Calculated properties

According to HSE, Mo2MgCuBa2F14 (space group No. 15) has a largest absolute integrated magnetization in any Mo atomic sphere of 1.70 μ_B and a largest absolute integrated magnetization in any Cu atomic sphere of 0.81 μ_B.
According to r²SCAN, BiLuRa2O6 (space group No. 225) has a calculated SOC-corrected minimum direct gap of 2.13 eV.
At the r²SCAN level, Ag3Zr2 (space group No. 129) shows a formation energy from the elements of -0.1 eV per atom.
At the r²SCAN level, C20H20S4Sn (space group No. 82) shows a r2SCAN Eg w/o SOC of 3.89 eV.
At the r²SCAN level, Zn6GdLaSi3 (space group No. 174) shows a mean La Bader volume of 21.7 Å^3, a mean Gd Bader volume of 18.3 Å^3, a mean Zn Bader volume of 15.7 Å^3 and a mean Si Bader volume of 21.0 Å^3.
At the r²SCAN level, Ca2HfS4 (space group Cmmm) shows a single-crystal elastic constant C44 of 30.2 GPa, a single-crystal elastic constant C55 of 38.6 GPa and a single-crystal elastic constant C66 of 28.7 GPa.
According to r2SCAN+rVV10, C14H16N4O4Sn (space group No. 2) has an energy above hull (E_hull) of 402 meV per atom, a crystal binding energy relative to isolated atoms of 4.66 eV per atom, a crystallographic density Dx of 1.86 g cm⁻³ and a heat of formation with spin-orbit effects included of -0.065 eV per atom.
At the r²SCAN level, Ga2Pd3Ca2 (space group No. 12) shows a single-crystal elastic constant C44 of 43.7 GPa, a single-crystal elastic constant C55 of 22.0 GPa, a single-crystal elastic constant C66 of 31.4 GPa, a single-crystal elastic constant C15 of -0.3 GPa, a single-crystal elastic constant C25 of 1.0 GPa and a single-crystal elastic constant C35 of 10.5 GPa.
According to r²SCAN, Ga8Mg3Sr3 (space group No. 71) has a single-crystal elastic constant C11 of 95.1 GPa, a single-crystal elastic constant C12 of 36.2 GPa, a single-crystal elastic constant C13 of 28.5 GPa, a single-crystal elastic constant C22 of 85.1 GPa, a single-crystal elastic constant C23 of 25.8 GPa and a single-crystal elastic constant C33 of 89.0 GPa.
According to r²SCAN, Mo3WNb (space group No. 12) has a formation energy from the elements of -0.1 eV per atom.
As measured, In6Au4K (P-6m2) has a volume of 22.70 Å³/atom (293 K, diffraction). According to r²SCAN, In6Au4K (space group No. 187) has a volume per atom of 23 A^3/atom.
According to r2SCAN+rVV10, Bi3GaIn4 (space group No. 12) has an ε′(633 nm) of -32 and an ε2 at 633 nm of 25.
According to r²SCAN, PdAg2F8 (space group No. 14) has a minimum Pd–F interatomic distance of 1.92 Å and a minimum Ag–F interatomic distance of 2.02 Å.
At the r2SCAN+rVV10 level, YSb4Te7 (space group P-3m1) shows a ħω_p (intraband, unscreened) of 2.24 eV, a lowest of the three principal unscreened plasma energies of 1.35 eV, a ħω of the lowest plasmon of 16.24 eV, a solar absorptivity of the opaque material of 45 %, a luminous transmittance T_lum for a 10 nm thin film of 12 % and a bandwidth of hyperbolic dispersion of 0.00 eV.
According to r²SCAN, Pd2YB (space group No. 180) has a volume-normalised absorption cross-section of a small spherical particle in water over 400–700 nm of 17 μm²/μm³ and a volume-normalised absorption cross-section of a small spherical particle in water over 700–1350 nm of 5.2 μm²/μm³.
At the r²SCAN level, K3InI6O18 (space group No. 2) shows an energy above hull (E_hull) of 0.0 meV per atom, a crystal binding energy relative to isolated atoms of 3.11 eV per atom, a crystallographic density Dx of 4.54 g cm⁻³ and a heat of formation with spin-orbit effects included of -0.824 eV per atom.